formula & space group & functional & formation energy [eV per atom] & measured \\
\hline
cubic AgCd4P11 & F-43m, cubic & r²SCAN+rVV10 & -0.02 & - \\
hexagonal Re14RuOs & P-6m2, hexagonal & r2SCAN meta-GGA & -0.03 & - \\
orthorhombic TiNiH3 & Cmcm, orthorhombic & r2SCAN meta-GGA & -0.35 & - \\
triclinic Ca3SiO4Br2 & P-1, triclinic & r²SCAN+rVV10 & -3.05 & - \\
orthorhombic CaB2O4 & Pbcn, orthorhombic & r²SCAN+rVV10 & -2.95 & formation enthalpy = -2031 kJ/mol (298 K) \\
ZnGaAlSiAs4 & I-4 & HSEsol & -0.39 & - \\
tetragonal TiCdAl38Sb40 & P-4, tetragonal & r²SCAN+rVV10 & -0.21 & - \\
V2MoRu & Fm-3m & r2SCAN meta-GGA & -0.31 & - \\
Fe5O6 & P21/c & r²SCAN+U & -1.53 & - \\
ScAu4 & I4/m & r2SCAN meta-GGA & -0.58 & formation enthalpy = -286.5 kJ/mol (high-temperature direct synthesis calorimetry) \\
tetragonal CuN3 & I4_1/amd, tetragonal & r²SCAN+rVV10 & 0.56 & formation enthalpy = 281 kJ/mol \\
monoclinic Ti5O4N3 & C2/m, monoclinic & r2SCAN meta-GGA & -2.58 & - \\
triclinic Cu3CdFeGaTa2O12 & P-1, triclinic & r²SCAN+U & -1.95 & - \\
tetragonal ordered Ge0.125Si0.875C & P-4m2, tetragonal & r2SCAN meta-GGA & -0.21 & - \\
tetragonal KSr3Ta4O12 & P4/mmm, tetragonal & r2SCAN meta-GGA & -3.11 & - \\
triclinic Ba8AgP5 & P1, triclinic & r²SCAN+rVV10 & -1.16 & - \\
cubic Y8CP6 & Fm-3m, cubic & r2SCAN meta-GGA & -1.56 & - \\
orthorhombic CaTi2O5 & Pmmn, orthorhombic & r²SCANh & -3.42 & - \\
monoclinic Sn3WO6 & P2_1/m, monoclinic & HSE06 hybrid DFT & -1.55 & - \\
Zr2Se3 & R-3c & r2SCAN meta-GGA & -1.51 & - \\
hexagonal TiTaN2 & P6_3/mmc, hexagonal & r2SCAN meta-GGA & -1.58 & - \\
rhombohedral PtAu3 & R-3m, rhombohedral & r2SCAN meta-GGA & 0.01 & - \\
pyrochlore Bi2Sn2O7 & Fd-3m, cubic & HSE06 hybrid DFT & -1.42 & - \\
tetragonal Li2ZnGeS4 & I-4, tetragonal & r2SCAN meta-GGA & -1.04 & - \\
tetragonal YPaO4 & P4/mmm, tetragonal & HSE06 hybrid DFT & -3.89 & - \\
cubic Sc6Fe16Ga7 & Fm-3m, cubic & r2SCAN meta-GGA & -0.20 & - \\
monoclinic MnHg2Ga4Sn2 & P2/m, monoclinic & r2SCAN meta-GGA & 0.06 & - \\
monoclinic Sc3SeS3 & Cm, monoclinic & r2SCAN meta-GGA & -2.15 & - \\
MgTi3Ta2N6 & C2/m & DFT (PBEsol) & -1.57 & - \\
Hg3In2 & I-43d & r2SCAN meta-GGA & 0.07 & - \\
GeNb9O9Br20F & Cm & r2SCAN meta-GGA & -1.71 & - \\
cubic Ta7MnFe8Sb8 & F-43m, cubic & r2SCAN meta-GGA & -0.15 & - \\